Simulation summary

With HSE06 hybrid DFT, we obtain for a Hg$_\text{In}$ center (site 3 of 7) in In$_7$P$_4$As$_3$ (Cm, monoclinic) (7.14% Hg) a calculated widest gap near the Fermi level of 0.748 eV and a calculated gap between filled and empty levels of 0.000 eV.
With HSE06 hybrid DFT, we obtain for a N$_\text{O}$ center in Fr$_4$OCl$_2$ (I4/mmm, tetragonal) (1 in 5) (remark: doubtful) a calculated widest gap near the Fermi level of 1.308 eV, a net spin moment of the cell of 3 μB and a largest spin moment on one atom of 1.112 μB.
Calculations on a Be$_\text{Ga}$ center (site 1 of 2) in gamma-gallium(II) selenide (R3m, rhombohedral) (1 in 14) with r2SCAN+D3(BJ) yield a calculated widest gap near the Fermi level of 1.256 eV and a calculated gap between filled and empty levels of 0.000 eV. Experimentally, undoped GaSe (R3m) has a band gap of 2.0 eV.
Calculations on Cd$_7$ZnS$_5$Se$_3$ (P3m1, trigonal) with B3PW91 yield a calculated widest gap near the Fermi level of 1.974 eV and a calculated gap between filled and empty levels of 1.974 eV.
With HSE06 hybrid DFT, we obtain for an In$_\text{Ta}$ center in beta-TaNO (P2$_1$/c, monoclinic) (1 in 8) a calculated widest gap near the Fermi level of 1.364 eV, a calculated gap between filled and empty levels of 0.436 eV, a net spin moment of the cell of 2 μB and a largest spin moment on one atom of 0.426 μB. In the lab, undoped TaNO (P21/c) shows a band gap of 2.5 eV.
With HSE06 hybrid DFT, we obtain for Ge3SiC4 (Cm) a calculated widest gap near the Fermi level of 0.686 eV and a calculated gap between filled and empty levels of 0.686 eV.
With GW (G0W0 from HSE06), we obtain for ZnSnSi2O7 (C2/c) a calculated widest gap near the Fermi level of 5.982 eV and a calculated gap between filled and empty levels of 5.982 eV.
Calculations on a neutral P vacancy in Al5NP4 (I-4) (30-atom cell) with HSE06 hybrid DFT yield a calculated widest gap near the Fermi level of 0.914 eV, a calculated gap between filled and empty levels of 0.600 eV, a net spin moment of the cell of 1 μB and a largest spin moment on one atom of 0.062 μB.
With r2SCAN+rVV10, we obtain for V substituting for S (4-fold site) in MgS2O7 (P-1) (1 in 8) a calculated widest gap near the Fermi level of 3.167 eV and a calculated gap between filled and empty levels of 0.731 eV.
Calculations on WMo$_2$SnS$_8$ (P$\bar{6}$m2, hexagonal) with HSE06+D3(BJ) yield a calculated widest gap near the Fermi level of 0.499 eV and a calculated gap between filled and empty levels of 0.499 eV.
With AK13, we obtain for Bi substituting for Te (site 1 of 2) in Ge4SSeTe2 (R3m) (1 in 8) a calculated widest gap near the Fermi level of 0.533 eV and a calculated gap between filled and empty levels of 0.000 eV.
Calculations on ScTl2BiSe4 (P2/m) with HSEsol yield a calculated widest gap near the Fermi level of 0.730 eV and a calculated gap between filled and empty levels of 0.730 eV.
With MN15-L, we obtain for a P$_\text{Ti}$ center in cubic STO (1 in 8) a calculated widest gap near the Fermi level of 2.923 eV and a calculated gap between filled and empty levels of 0.000 eV. Experimentally, undoped SrTiO3 (Pm-3m) has a band gap of 3.2 eV (bulk).
With BEEF-vdW, we obtain for a Sb$_\text{Te}$ center in Pb$_4$S$_2$SeTe (P4mm, tetragonal) (1 in 4) (remark: doubtful: the moment doesn't fit the electron count, so bands are partly filled on this k-mesh) a calculated widest gap near the Fermi level of 0.231 eV and a calculated gap between filled and empty levels of 0.000 eV.
With SOGGA11, we obtain for Pd3ZnO6 (Cmmm) a calculated widest gap near the Fermi level of 0.210 eV and a calculated gap between filled and empty levels of 0.210 eV.
With DFT (PBEsol), we obtain for Ta substituting for Sn in Ag2ZnSnS4 (I-42m) (1 in 4) a calculated widest gap near the Fermi level of 0.446 eV and a calculated gap between filled and empty levels of 0.000 eV.
With r2SCAN0, we obtain for a Ge$_\text{O}$ center (2-fold site) in CuSiO$_3$ (copper metasilicate) (Pmma, orthorhombic) (1 in 24) (remark: not the ground state) a calculated widest gap near the Fermi level of 3.134 eV, a calculated gap between filled and empty levels of 3.134 eV, a net spin moment of the cell of 8 μB and a largest spin moment on one atom of 0.784 μB. When undoped CuSiO3 (dehydrated dioptase, R-3) is measured, the band gap is 3.52 eV (powder, 300 K, UV-VIS reflectance).
With SG4, we obtain for a Se$_\text{Ga}$ center (site 2 of 2) in monoclinic gallium sesquisulfide (25% Se) a calculated widest gap near the Fermi level of 1.405 eV and a calculated gap between filled and empty levels of 0.000 eV. Measurements on undoped Ga2S3 (Cc) find a band gap of 3.2 eV.
Calculations on a Na$_\text{Mg}$ center (site 2 of 2) in ordered Mg$_{0.75}$Cd$_{0.25}$O (Pmn2$_1$, orthorhombic) (1 in 12) with HSE06 hybrid DFT yield a calculated widest gap near the Fermi level of 2.376 eV, a calculated gap between filled and empty levels of 1.073 eV, a net spin moment of the cell of 1 μB and a largest spin moment on one atom of 0.750 μB.
Calculations on Zn substituting for Si in reidite (ZrSiO4) (I41/a) (1 in 8) with HSE06 hybrid DFT yield a calculated widest gap near the Fermi level of 4.855 eV, a net spin moment of the cell of 2 μB and a largest spin moment on one atom of 0.321 μB. When undoped ZrSiO4 (I41/amd) is measured, the band gap is 7.1 eV (estimate from synchrotron-excited luminescence spectra).
Calculations on Ga substituting for Cd (site 1 of 3) in Cd3HgSe4 (Pm) (1 in 12) with r2SCAN+D4 yield a calculated widest gap near the Fermi level of 0.565 eV and a calculated gap between filled and empty levels of 0.000 eV.
Calculations on a neutral V$_\text{Se}$ center (3-fold site) in In$_2$Se$_5$ (I4/m, tetragonal) (28-atom cell) with mBEEF yield a calculated widest gap near the Fermi level of 1.454 eV and a calculated gap between filled and empty levels of 1.454 eV.
Calculations on a F$_\text{O}$ center (site 3 of 5) in SrBiVO$_5$ (P$\bar{1}$, triclinic) (1 in 20) with HSE06 hybrid DFT yield a calculated widest gap near the Fermi level of 2.272 eV, a calculated gap between filled and empty levels of 2.272 eV, a net spin moment of the cell of 1 μB and a largest spin moment on one atom of 0.746 μB.
Calculations on I substituting for Se (site 4 of 4) in MgZnSSe (Pm) (1 in 8) with HSE06 hybrid DFT (remark: doubtful: the moment doesn't fit the electron count, so bands are partly filled on this k-mesh) yield a calculated widest gap near the Fermi level of 1.723 eV, a calculated gap between filled and empty levels of 0.000 eV, a net spin moment of the cell of 0.500 μB and a largest spin moment on one atom of 0.093 μB.
With HSE06 hybrid DFT, we obtain for a B$_\text{Ge}$ center in chalcopyrite ZGP (I$\bar{4}$2d, tetragonal) (1 in 8) a calculated widest gap near the Fermi level of 1.821 eV and a calculated gap between filled and empty levels of 0.000 eV. Experiment gives undoped ZnGeP2 (chalcopyrite, I-42d) a band gap of 2.1 eV.
Calculations on an Y$_\text{Mg}$ center in MgCN$_2$ (magnesium cyanamide) (R$\bar{3}$m, rhombohedral) (1 in 16) with HSEsol (remark: doubtful: the k-mesh, or the interpolation on it, may be too coarse) yield a calculated widest gap near the Fermi level of 4.262 eV, a net spin moment of the cell of 1 μB and a largest spin moment on one atom of 0.287 μB.
Calculations on a Si$_\text{Ga}$ center (site 2 of 2) in Ga$_2$Al$_3$BAs$_6$ (Pm, monoclinic) (1 in 4) with DFT-LDA yield a calculated widest gap near the Fermi level of 0.522 eV and a calculated gap between filled and empty levels of 0.000 eV.
With HSE06+D3(BJ), we obtain for an I$_\text{Te}$ center (site 2 of 3) in ordered Sb$_2$Se$_{1.5}$Te$_{1.5}$ (Cm, monoclinic) (1 in 9) a calculated widest gap near the Fermi level of 0.606 eV and a calculated gap between filled and empty levels of 0.000 eV. As measured, undoped Sb2Se1.5Te1.5 (alloy) has an optical gap of 0.09 eV (optical properties).
With r2SCAN meta-GGA, we obtain for a F$_\text{Cl}$ center (14-fold site) in YH$_6$Cu$_3$O$_6$Cl$_3$ (P$\bar{3}$m1, trigonal) (1 in 6) (remark: not the ground state) a calculated widest gap near the Fermi level of 2.028 eV and a calculated gap between filled and empty levels of 1.245 eV.
Calculations on a Se$_\text{O}$ center (next to 1 Ga and 1 Ta) in CTGS (Ca$_3$Ga$_3$Si$_2$TaO$_{14}$) (1 in 28) with DFT (PBEsol) (remark: doubtful: the cell isn't fully relaxed) yield a calculated widest gap near the Fermi level of 2.805 eV and a calculated gap between filled and empty levels of 2.805 eV.
With PBE0, we obtain for a Ni$_\text{Mg}$ center in calcium titanate-type magnesium aluminum oxide (1 in 6) a calculated widest gap near the Fermi level of 5.624 eV, a calculated gap between filled and empty levels of 5.624 eV, a net spin moment of the cell of 2 μB and a largest spin moment on one atom of 1.714 μB.
Calculations on RbLiCrO4 (P31c) with HSE06 hybrid DFT yield a calculated widest gap near the Fermi level of 4.572 eV and a calculated gap between filled and empty levels of 4.572 eV.